ZrGeTe4 in Cmc21, on the r2SCAN+rVV10 structure by DD-r²SCANH (remark: without spin–orbit coupling, which may invert its bands) → theoretical band gap 0.77 eV; vs lab value: band gap 0.5 eV (photoresponse onset)